Calculated properties

hexagonal C1 Ce2 N2 O2 (space group P6$_3$/mmc) / DFT (r2SCAN) / formation enthalpy: -2.28 eV/atom
monoclinic C$_{10}$H$_{10}$O$_2$S$_2$ (space group C2/c) / r2SCAN+rVV10 / stiffness coefficient c$_{46}$: 1.1 GPa
trigonal cesium actinium vanadium sulfide (Cs$_3$AcV$_2$S$_8$) (space group P$\bar{3}$m1) / r2SCAN+rVV10 / theoretical smallest direct band-gap energy E$_g$,dir: 1.65 eV / theoretical band gap with SOC: 1.58 eV
monoclinic silver(I) nitrite (AgNO$_2$) (space group C2) / r2SCAN+rVV10 / bulk modulus K: 46 GPa
PdRhF6 (space group P21/c) / DFT (r2SCAN) / net magnetization: 0.00 μB/atom
orthorhombic Ba-Zn-Ga compound Ba$_2$ZnGa$_2$ (space group Immm) / DFT (r2SCAN) / plasma frequency: 2.95 eV / rms electron group velocity at E$_F$: 4.28 ×10⁵ m/s / figure of merit ρ$_{0λ}$: 26.5 ×10⁻¹⁶ Ω m² / lowest free-carrier plasma energy: 1.02 eV / largest principal plasma frequency: 4.10 eV / ρλ product along the best axis: 15.3 ×10⁻¹⁶ Ω m²
triclinic K1 Sb2 Se4 (space group P$\bar{1}$) / r2SCAN+rVV10 / m$_h$* (20° from a): 0.59 m₀ / m$_h$* (19° from b*): 1.0 m₀ / hole eff. mass (4° from c): 1.7 m₀
tetragonal Zr-Fe-Ir-Zn compound ZrFeIr$_4$Zn$_2$ (space group P4/mmm) / DFT (r2SCAN) / R at λ = 450 nm: 56 % / R at λ = 550 nm: 55 % / R at λ = 633 nm: 54 % / R at λ = 650 nm: 55 %
tetragonal Fe-Co-Pt-Cu compound Fe$_2$CoPt$_4$Cu (space group P4mm) / DFT (r2SCAN) / iron 3d density of states at the Fermi energy per eV per iron atom: 0.82 / cobalt 3d density of states at the Fermi energy per eV per cobalt atom: 1.15 / platinum 5d density of states at the Fermi energy per eV per platinum atom: 0.30 / copper 3d density of states at the Fermi energy per eV per copper atom: 0.19
monoclinic barium lanthanum telluride (BaLa$_4$Te$_5$) (space group C2/m) / hybrid DFT (HSE06) / theoretical bandgap: 0.00 eV
tetragonal lanthanum magnesium nickel germanide (La$_2$MgNi$_4$Ge$_3$) (space group P$\bar{4}$m2) / DFT (r2SCAN) / D(E$_F$): 0.56 per eV per atom
trigonal actinium hafnium iridium oxide (AcHfIrO$_6$) (space group P312) / DFT (r2SCAN) / volume per atom: 14.8 Å^3/atom
Na2IrO3 (space group C2/m) / DFT (r2SCAN) / largest spin magnetic moment in an atom-centered sphere: 0.45 Bohr magnetons; vs expt.: ordered moment 0.22 μB (for Ir, at a low temperature, by neutron diffraction, on a single crystal)
Li2LaYTe4 (space group P2/m) / r2SCAN+rVV10 / per-atom electron population of the occupied La(5d) states: 1.9 / per-atom electron population of the occupied La(4f) states: 0.2 / DOS-weighted average of E − E$_{VBM}$ over occupied La 4f states: -1.09 eV / per-atom electron population of the occupied Y(4d) states: 1.8 / per-atom electron population of the occupied Te(5s) states: 1.7 / DOS-weighted average of E − E$_{VBM}$ over occupied Te 5s states: -10.21 eV
cubic vanadium manganese ruthenium silicide (VMnRuSi) (space group F$\bar{4}$3m) / DFT (r2SCAN) / ratio of absorption cross-section to particle volume for a small sphere suspended in water at wavelengths of 400 to 700 nm: 6.4 μm²/μm³ / ratio of absorption cross-section to particle volume for a small sphere suspended in water at wavelengths of 700 to 1350 nm: 0.70 μm²/μm³
BaY(BO3)2 (space group R-3) / DFT (r2SCAN) / net magnetization: 0.10 μB/atom
cubic Eu-Tl compound EuTl$_3$ (space group Pm$\bar{3}$m) / DFT (r2SCAN) / largest spin magnetic moment in an atom-centered sphere: 6.92 Bohr magnetons
Hf2TiAlC (space group P4/mmm) / DFT (r2SCAN) / mean net atomic charge of Hf from Bader analysis: 1.25 e / mean net atomic charge of Ti from Bader analysis: 1.20 e / mean net atomic charge of Al from Bader analysis: -1.27 e / mean net atomic charge of C from Bader analysis: -2.44 e
orthorhombic bismuth telluride (Bi$_3$Te$_4$) (space group Cmmm) / r2SCAN+rVV10 / worst-axis resistivity scaling figure of merit ρ$_0$ × λ: 19.8 ×10⁻¹⁶ Ω m²
orthorhombic Ti-Mn-Co compound TiMnCo (space group Imma) / DFT (r2SCAN) / ε$_2$^inter(0.5 eV): 61 / ε$_2$^inter(0.75 eV): 55 / ε$_2$^inter(1 eV): 36 / ε$_2$^inter(1.25 eV): 30 / ε$_2$^inter(1.5 eV): 31 / ε$_2$^inter(2 eV): 29
FeScIrO6 (space group P-31c) / r2SCAN+U / conduction-band density-of-states effective mass: 1.2 m₀ / effective density of states in the conduction band at 300 K: 3.2e+19 per cm³ / E(next same-spin CB) − E(lowest CB): 0.33 eV / spin splitting between the conduction band edges: 1.45 eV / m$_h$: 2.7 m₀ / valence band DOS mass: 5.4 m₀
tetragonal La-Zn-In compound LaZn$_2$In$_2$ (space group I4/mmm) / DFT (r2SCAN) / ε$_2$^inter(3 eV): 16 / ε$_2$^inter(5 eV): 5.8
hexagonal caesium platinide (Cs$_2$Pt) (space group P6$_3$/mmc) / DFT (r2SCAN) / modulus of rigidity: 6.5 GPa / Young's modulus: 17.2 GPa / Poisson's coefficient ν: 0.33 / volumetric mass density: 6.71 g/cc / bulk modulus (K): 15.7 GPa / universal elastic anisotropy (A$_U$): 1.8
tetragonal titanium niobium antimonide (Ti$_5$NbSb$_2$) (space group P$\bar{4}$m2) / DFT (r2SCAN) / R at λ = 450 nm: 50 % / R at λ = 550 nm: 57 % / R at λ = 633 nm: 59 % / R at λ = 650 nm: 59 %